According to r2SCAN meta-GGA, Nb3Mn3GeSiB (space group P-6) has a mass density of 7.45 g/cm³, an energy relative to competing phases of 51 meV per atom, an E_coh of 5.34 eV atom⁻¹ and a DOS at E_F of 0.55 per eV per atom.

According to r2SCAN meta-GGA, Sr4O2(SO4)S (space group P1) has a formation energy per atom of -2.54 eV atom⁻¹.

According to r2SCAN meta-GGA, TaPtCu (space group Ama2) has a mean atomic volume of 14.9 Å^3/atom.

According to the learned potential PET-MAD, at its own relaxed structure and not DFT's, LiBiO2 (space group P4/nmm) has a V_0 (MLIP-relaxed structure) of 16.77 Å^3/atom, an E_f (MLIP energies, MLIP-relaxed geometries) of -1.340 eV atom⁻¹ and a MLIP energy above competing phases (MLIP-relaxed structures) of 263 meV per atom. Experimentally, LiBiO2 (Ibam) has a volume of 14.51 Å³/atom (diffraction).